Calculated properties

wurtzite-derived BeSiN<sub>2</sub> by DFT-LDA -> atomic volume 8.1 A^3/atom; vs measured: volume = 8.36 Å³/atom (diffraction)
rutile NiF<sub>2</sub> (P4<sub>2</sub>/mnm) by r²SCAN -> atomic volume 11.0 A^3/atom; vs measured: volume = 11.11 Å³/atom (diffraction)
Cl4 Cs2 Cu1 (Pnma) by r2SCAN0 -> atomic volume 33.1 A^3/atom; vs measured: volume = 32.86 Å³/atom (diffraction)
body-centered tetragonal In by HSE -> atomic volume 26.6 A^3/atom; vs measured: volume = 26.02 Å³/atom (diffraction)
Ba9SrTi10O30 (P4) by r²SCAN -> atomic volume 12.9 A^3/atom
LaTi2Al20 (Fd-3m) by AM05 -> atomic volume 17.0 A^3/atom; vs measured: volume = 17.52 Å³/atom (298 K, diffraction)
filled skutterudite PrFe<sub>4</sub>P<sub>12</sub> by r²SCAN -> atomic volume 13.9 A^3/atom; vs measured: volume = 14.03 Å³/atom (diffraction)
L12 Fe<sub>3</sub>Pt (Pm-3m) by MS2 -> atomic volume 12.5 A^3/atom; vs measured: volume = 14.49 Å³/atom (diffraction)
Sn2P2Se6 (P21/c) by HSE06+D3 -> atomic volume 24.0 A^3/atom; vs measured: volume = 25.23 Å³/atom (diffraction)
Hf2SnC MAX phase (P63/mmc) by GGA-PBEsol -> atomic volume 16.9 A^3/atom
Bi1 O8 Se2 V1 (P2<sub>1</sub>/c) by optB88-vdW -> atomic volume 13.9 A^3/atom; vs measured: volume = 13.71 Å³/atom (293 K, diffraction)
I3 K1 O13 V2 (Ima2) by r²SCAN -> atomic volume 15.1 A^3/atom; vs measured: volume = 15.30 Å³/atom (293 K, diffraction)
Al1 Li1 O2 (P4<sub>1</sub>2<sub>1</sub>2) by RPBE -> atomic volume 11.1 A^3/atom; vs measured: volume = 10.43 Å³/atom (345 K, diffraction)
Lu5Ge3 (P63/mcm) by r²SCAN -> atomic volume 23.1 A^3/atom
Ca1 O1 by revPBE -> atomic volume 14.5 A^3/atom; vs measured: volume = 13.92 Å³/atom (298 K, diffraction)
B1 Re3 (Cmcm) by r2SCAN+rVV10 -> atomic volume 12.2 A^3/atom; vs measured: volume = 12.21 Å³/atom (diffraction)
celestine (SrSO4) (Pnma) by PBE0 -> atomic volume 13.0 A^3/atom; vs measured: volume = 12.83 Å³/atom (diffraction)
altaite (PbTe) by HSEsol -> atomic volume 33.4 A^3/atom; vs measured: volume = 33.61 Å³/atom (298 K, diffraction)
Co2TiGa (Fm-3m) by HSE06+D3 -> atomic volume 12.1 A^3/atom; vs measured: volume = 12.47 Å³/atom (diffraction)
D03 Fe<sub>3</sub>Al by GGA-PBE -> atomic volume 11.8 A^3/atom
Cu2 Y1 (Imma) by r²SCAN -> atomic volume 17.6 A^3/atom; vs measured: volume = 18.07 Å³/atom (diffraction)
1T-NiTe2 (P-3m1) by GGA-PBE -> atomic volume 23.3 A^3/atom; vs measured: volume = 22.94 Å³/atom (diffraction)
orthorhombic OsB<sub>2</sub> (Pmmn) by BLYP -> atomic volume 9.6 A^3/atom; vs measured: volume = 9.14 Å³/atom (diffraction)
rhombohedral Bi<sub>2</sub>Te<sub>3</sub> by r2SCAN+rVV10 -> atomic volume 35.1 A^3/atom; vs measured: volume = 33.87 Å³/atom (diffraction)